* ZnTe (F-43m): PW91 Voigt–Reuss–Hill shear modulus 22.96 GPa, Young's modulus E in the Hill approximation 58.73 GPa, second-order elastic constant C11 64.48 GPa, second-order elastic constant C12 34.26 GPa, second-order elastic constant C44 30.39 GPa; vs experimental value: shear modulus = 23.4 GPa, Young's modulus = 61 GPa (literature aggregate value), C11 = 71.3 GPa (cubic), C12 = 40.7 GPa (300 K), C44 = 31.3 GPa (B3, single crystal, 295 K)
* GeBiGaSe₄ (I4̄m2), constrained to the GeBiSbSe₄ lattice: GGA-PBEsol mean nearest-neighbour distance 2.652 Å, mean bond length between the Ga site and its 6 nearest neighbours 2.743 Å
* K₂ZrWO₆ (P4/mmm), pressurized to 9 GPa: revTPSS density of states within about 0.2 eV of the Fermi energy 0.099 states/eV per atom
* TiMo₃S₈ (P6̄m2): rVV10 Voigt–Reuss–Hill shear modulus 30.18 GPa, Young's modulus E in the Hill approximation 76.53 GPa, second-order elastic constant C11 187.7 GPa, second-order elastic constant C12 57.91 GPa, second-order elastic constant C13 12.34 GPa, second-order elastic constant C33 56.00 GPa
* Ga₂NP (P3m1), constrained to the Al₂NP lattice: PET-MAD-S 1.6 (machine-learned potential) lowest q = 0 optical phonon frequency ν_opt (minus sign if imaginary) 102.6 cm^-1
* BaPbTi₂O₆ (P4mm): r²SCAN calculated E_g 1.91 eV
* Na₂FeO₃ (Cmc2₁), (001) in-plane biaxial strain of +1%, no out-of-plane cell relaxation: revTPSS calculated E_g 0.45 eV
* SiGe (Imm2), +1.6% uniaxial strain parallel to [100]: GGA-PBEsol d_max from Ge to its first coordination shell 2.450 Å, mean transverse strain ε_trans -0.329 %